First-principles data

r²SCAN run on tetragonal CsKRb2Mg4Bi4 (space group #107) finished: calculated min. direct gap = 0.922 eV
r2SCAN50+SOC run on MgLu2SiO6 (space group R-3) finished: calculated min. direct gap = 10.51 eV
B3PW91 run on tetragonal aluminum nitride (space group #136), +1% biaxial strain parallel to (110) finished: calculated min. direct gap = 5.493 eV; vs measured: AlN (F-43m): smallest direct gap 5.93 eV (film, spectroscopic ellipsometry)
r²SCAN run on NaLiTe (space group P4/nmm) finished: calculated min. direct gap = 3.053 eV
HSE run on PbHfO3 (space group R3m), at 15 GPa finished: calculated min. direct gap = 3.951 eV; vs measured: PbHfO3 (perovskite, Pbam) at ambient pressure: band gap 3.4 eV (optical measurement)
QSGW run on Li2BaGeSe2S2 (space group Fmm2) finished: calculated min. direct gap = 3.911 eV
GLLB-SC run on cubic barium hexafluoropalladate (space group #225) finished: calculated min. direct gap = 4.052 eV
r²SCAN run on MgPb2Br5Cl (space group Cm) finished: calculated min. direct gap = 3.795 eV
GGA-PBEsol run on chalcopyrite magnesium germanium arsenide finished: calculated min. direct gap = 0.684 eV
B3PW91 run on AlRhF6 (space group R-3), -3% uniaxial strain along [1-100] finished: calculated min. direct gap = 4.550 eV
r²SCAN run on tetragonal Cd2AgAlTe4 (space group #121) finished: calculated min. direct gap = 1.381 eV
r²SCAN run on orthorhombic tridymite (silica) (space group #20), uniaxial [001] strain of -3%, laterally clamped finished: calculated min. direct gap = 6.364 eV; vs measured: unstrained SiO2 (P42/mnm): optical gap 8.75 eV (single crystal, 290 K, optical absorption threshold)
GW (G₀W₀@HSE06) run on β-tellurium trioxide, +1.6% uniaxial strain parallel to [0001] finished: calculated min. direct gap = 3.775 eV
LDA (VWN) run on trigonal GaPSiS (space group #156) finished: calculated min. direct gap = 1.643 eV
HSE run on rhombohedral TlCd2BO3BrCl (space group #146) finished: calculated min. direct gap = 4.965 eV
GGA-PBEsol run on tetragonal MgHgTe2 (space group #115) finished: calculated min. direct gap = 0.592 eV
HSE run on trigonal La3YS6 (space group #156), -1.5% biaxial strain parallel to (11-20) finished: calculated min. direct gap = 2.980 eV
HSE run on rhombohedral CsInBr2 (space group #166) finished: calculated min. direct gap = 3.728 eV
HISS run on rhombohedral In3AlP3Sb (space group #160) finished: calculated min. direct gap = 1.273 eV
GGA-PBEsol run on trigonal In2Al4P5As (space group #156) finished: calculated min. direct gap = 1.688 eV
r²SCAN run on rhombohedral Ba2CdTeO6 (space group #148), +2.4% biaxial strain parallel to (0001) finished: calculated min. direct gap = 1.812 eV; vs measured: unstrained Ba2CdTeO6 (I4/m): band gap 3.3 eV (powder, diffuse reflectance)
mTASK run on monoclinic CsKAg2ZrS4 (space group #3), +2.4% biaxial strain parallel to (010) finished: calculated min. direct gap = 3.447 eV
r²SCAN run on monoclinic Sr2ZnO2Br2 (space group #12), +1% biaxial strain parallel to (100) finished: calculated min. direct gap = 4.385 eV
DD-r2SCANH run on orthorhombic Sr4N2Se (space group #63), at the lattice parameters of Ca4N2Se finished: calculated min. direct gap = 1.802 eV
HSE run on rhombohedral CaHgO2 (space group #166) finished: calculated min. direct gap = 4.265 eV
TPSSh run on tetragonal barium molybdate, +1.5% biaxial strain parallel to (001) finished: calculated min. direct gap = 5.072 eV; vs measured: unstrained BaMoO4 (I41/a): band gap 4.43 eV (Urbach fit of absorption edge)
r²SCAN run on monoclinic BaSiS3 (space group #12), at the lattice parameters of BaSiSe3 finished: calculated min. direct gap = 3.546 eV
HSE run on cubic Ca6ZrSe8 (space group #225), external pressure of 1 GPa finished: calculated min. direct gap = 2.521 eV
HSE run on trigonal InSb3N2As2 (space group #156) finished: calculated min. direct gap = 0.850 eV, reciprocal of the direction-averaged inverse hole effective mass = 0.208 m_e
r2SCAN+rVV10 run on Cu2CdGeS2Se2 (space group Fmm2), -3.6% biaxial strain in the (001) plane finished: calculated min. direct gap = 0.512 eV
r²SCAN run on cubic BaIn2O4 (space group #227), external pressure of 4.5 GPa finished: calculated min. direct gap = 2.547 eV; vs measured: BaIn2O4 (monoclinic, P21/c) at ambient pressure: band gap 2.8 eV (powder, diffuse reflectance)
HSE run on rhombohedral NaLi2As (space group #160) finished: calculated min. direct gap = 0.947 eV